First-principles data

DFT-r2SCAN gives LaMoN₃ [#161] a phonon cut-off frequency ν_max of 942 cm^-1, a first moment of the normalized phonon density of states of 354 cm^-1, an equivalent Debye temperature for the first phonon frequency moment of 680 K, a largest gap in the phonon spectrum of 91 cm^-1, a zero-point vibrational energy of 65.9 meV/atom and a constant-volume specific heat (Cv, 298 K) of 0.345 J/(g K).
DFT-r2SCAN predicts that Ba₆SnNb₄O₁₈ [#166] has a phonon cut-off frequency ν_max of 853 cm^-1, a frequency of the highest longitudinal optical (LO) mode at the Γ point of 853 cm^-1, a first moment of the normalized phonon density of states of 309 cm^-1, an equivalent Debye temperature for the first phonon frequency moment of 592 K, a largest gap in the phonon spectrum of 42 cm^-1 and a zero-point vibrational energy of 57.4 meV/atom.
r2SCAN+U predicts that Mn₃FeO₈ [#186] has a phonon cut-off frequency ν_max of 714 cm^-1, a frequency of the highest longitudinal optical (LO) mode at the Γ point of 714 cm^-1, a first moment of the normalized phonon density of states of 426 cm^-1, an equivalent Debye temperature for the first phonon frequency moment of 817 K, a largest gap in the phonon spectrum of 0 cm^-1 and a zero-point vibrational energy of 79.2 meV/atom.
r2SCAN+rVV10 gives Hg₂Cd₂ZnSe₅ [#119] (remark: may be too low, without LO-TO splitting) a phonon cut-off frequency ν_max of 215 cm^-1.
DFT-r2SCAN predicts that Ba₃Sc₂TeO₉ [#186] has a phonon cut-off frequency ν_max of 804 cm^-1, a frequency of the highest longitudinal optical (LO) mode at the Γ point of 804 cm^-1, a first moment of the normalized phonon density of states of 311 cm^-1, an equivalent Debye temperature for the first phonon frequency moment of 596 K, a largest gap in the phonon spectrum of 30 cm^-1 and a zero-point vibrational energy of 57.8 meV/atom.
DFT-r2SCAN gives Na₂Zn(SO₄)₂·4H₂O [#14] a phonon cut-off frequency ν_max of 3540 cm^-1, a frequency of the highest longitudinal optical (LO) mode at the Γ point of 3540 cm^-1, a first moment of the normalized phonon density of states of 847 cm^-1, an equivalent Debye temperature for the first phonon frequency moment of 1624 K, a largest gap in the phonon spectrum of 1614 cm^-1 and a zero-point vibrational energy of 157.5 meV/atom.
r2SCAN+U gives CaCrO(PO4) [C2/c] a phonon cut-off frequency ν_max of 1102 cm^-1, a frequency of the highest longitudinal optical (LO) mode at the Γ point of 1100 cm^-1, a first moment of the normalized phonon density of states of 461 cm^-1, an equivalent Debye temperature for the first phonon frequency moment of 884 K, a largest gap in the phonon spectrum of 142 cm^-1 and a zero-point vibrational energy of 85.7 meV/atom.
DFT-r2SCAN gives KV₅Se₈ [#8] (remark: may be too low, without LO-TO splitting) a phonon cut-off frequency ν_max of 308 cm^-1.
DFT-r2SCAN predicts that tau-Mo₂Co₂₁B₆ has a phonon cut-off frequency ν_max of 591 cm^-1, a first moment of the normalized phonon density of states of 289 cm^-1, an equivalent Debye temperature for the first phonon frequency moment of 555 K, a largest gap in the phonon spectrum of 153 cm^-1, a zero-point vibrational energy of 53.8 meV/atom and a constant-volume specific heat (Cv, 298 K) of 0.405 J/(g K).
r2SCAN+rVV10 gives ZrW₂O₈ [#12] a phonon cut-off frequency ν_max of 1019 cm^-1, a first moment of the normalized phonon density of states of 388 cm^-1, an equivalent Debye temperature for the first phonon frequency moment of 745 K, a largest gap in the phonon spectrum of 269 cm^-1, a zero-point vibrational energy of 72.2 meV/atom and a constant-volume specific heat (Cv, 298 K) of 0.344 J/(g K). As measured, ZrW2O8 (P213) has a Debye temperature of 311 K (calorimetric, low-temperature heat capacity).
DFT-r2SCAN predicts that Sc₇In₃N₂ [#65] has a phonon cut-off frequency ν_max of 524 cm^-1, a first moment of the normalized phonon density of states of 228 cm^-1, an equivalent Debye temperature for the first phonon frequency moment of 438 K, a largest gap in the phonon spectrum of 62 cm^-1, a zero-point vibrational energy of 42.4 meV/atom and a constant-volume specific heat (Cv, 298 K) of 0.387 J/(g K).
DFT-r2SCAN predicts that Ag₂ZnIn₂S₅ [#8] has a phonon cut-off frequency ν_max of 354 cm^-1, a frequency of the highest longitudinal optical (LO) mode at the Γ point of 354 cm^-1, a first moment of the normalized phonon density of states of 178 cm^-1, an equivalent Debye temperature for the first phonon frequency moment of 342 K, a largest gap in the phonon spectrum of 26 cm^-1 and a zero-point vibrational energy of 33.2 meV/atom.
r2SCAN+U gives Tb₂Co(SO₄)₂(TeO₃)₂ [#2] a phonon cut-off frequency ν_max of 1222 cm^-1, a frequency of the highest longitudinal optical (LO) mode at the Γ point of 1221 cm^-1, a first moment of the normalized phonon density of states of 425 cm^-1, an equivalent Debye temperature for the first phonon frequency moment of 814 K, a largest gap in the phonon spectrum of 208 cm^-1 and a zero-point vibrational energy of 79.0 meV/atom.
DFT-r2SCAN predicts that BiAl2S4 [P4/nnc] has a phonon cut-off frequency ν_max of 528 cm^-1, a first moment of the normalized phonon density of states of 246 cm^-1, an equivalent Debye temperature for the first phonon frequency moment of 472 K, a largest gap in the phonon spectrum of 40 cm^-1, a zero-point vibrational energy of 45.7 meV/atom and a constant-volume specific heat (Cv, 298 K) of 0.387 J/(g K).
DFT-r2SCAN predicts that YMoN₃ [#26] has a phonon cut-off frequency ν_max of 974 cm^-1, a frequency of the highest longitudinal optical (LO) mode at the Γ point of 974 cm^-1, a first moment of the normalized phonon density of states of 387 cm^-1, an equivalent Debye temperature for the first phonon frequency moment of 742 K, a largest gap in the phonon spectrum of 58 cm^-1 and a zero-point vibrational energy of 71.9 meV/atom.
DFT-r2SCAN gives Zr₂Cd [#139] a phonon cut-off frequency ν_max of 214 cm^-1, a first moment of the normalized phonon density of states of 126 cm^-1, an equivalent Debye temperature for the first phonon frequency moment of 241 K, a largest gap in the phonon spectrum of 0 cm^-1, a zero-point vibrational energy of 23.4 meV/atom and a constant-volume specific heat (Cv, 298 K) of 0.245 J/(g K).
DFT-r2SCAN gives Ag₂ScGaS₄ [#82] a phonon cut-off frequency ν_max of 410 cm^-1, a frequency of the highest longitudinal optical (LO) mode at the Γ point of 410 cm^-1, a first moment of the normalized phonon density of states of 190 cm^-1, an equivalent Debye temperature for the first phonon frequency moment of 365 K, a largest gap in the phonon spectrum of 35 cm^-1 and a zero-point vibrational energy of 35.4 meV/atom.
DFT-r2SCAN gives Ag2Al2SnS6 [C2/m] a phonon cut-off frequency ν_max of 453 cm^-1 and a frequency of the highest longitudinal optical (LO) mode at the Γ point of 453 cm^-1.
r2SCAN+U gives LaCrIrO6 [P-31c] a phonon cut-off frequency ν_max of 712 cm^-1, a first moment of the normalized phonon density of states of 354 cm^-1, an equivalent Debye temperature for the first phonon frequency moment of 679 K, a largest gap in the phonon spectrum of 88 cm^-1, a zero-point vibrational energy of 65.9 meV/atom and a constant-volume specific heat (Cv, 298 K) of 0.358 J/(g K).
r2SCAN+rVV10 gives alpha-As₂Te₃ a phonon cut-off frequency ν_max of 208 cm^-1, a first moment of the normalized phonon density of states of 108 cm^-1, an equivalent Debye temperature for the first phonon frequency moment of 208 K, a largest gap in the phonon spectrum of 0 cm^-1, a zero-point vibrational energy of 20.2 meV/atom and a constant-volume specific heat (Cv, 298 K) of 0.228 J/(g K). Measurements on it find a Debye temperature of 179 K (polycrystal, calorimetric, low-temperature specific heat).
r2SCAN+rVV10 predicts that Te2SO7 [Pmn21] has a phonon cut-off frequency ν_max of 1229 cm^-1, a frequency of the highest longitudinal optical (LO) mode at the Γ point of 1228 cm^-1, a first moment of the normalized phonon density of states of 429 cm^-1, an equivalent Debye temperature for the first phonon frequency moment of 824 K, a largest gap in the phonon spectrum of 158 cm^-1 and a zero-point vibrational energy of 79.9 meV/atom.
r2SCAN+rVV10 gives KMnAs [#129] a phonon cut-off frequency ν_max of 238 cm^-1, a frequency of the highest longitudinal optical (LO) mode at the Γ point of 238 cm^-1, a first moment of the normalized phonon density of states of 145 cm^-1, an equivalent Debye temperature for the first phonon frequency moment of 278 K, a largest gap in the phonon spectrum of 0 cm^-1 and a zero-point vibrational energy of 27.0 meV/atom.
r2SCAN+rVV10 predicts that Ag2CdGeTeSe3 [Cm] (remark: may be too low, without LO-TO splitting) has a phonon cut-off frequency ν_max of 275 cm^-1.
DFT-r2SCAN gives SrBi₂Al₂O₇ [#155] a phonon cut-off frequency ν_max of 949 cm^-1, a frequency of the highest longitudinal optical (LO) mode at the Γ point of 949 cm^-1, a first moment of the normalized phonon density of states of 361 cm^-1, an equivalent Debye temperature for the first phonon frequency moment of 692 K, a largest gap in the phonon spectrum of 114 cm^-1 and a zero-point vibrational energy of 67.1 meV/atom.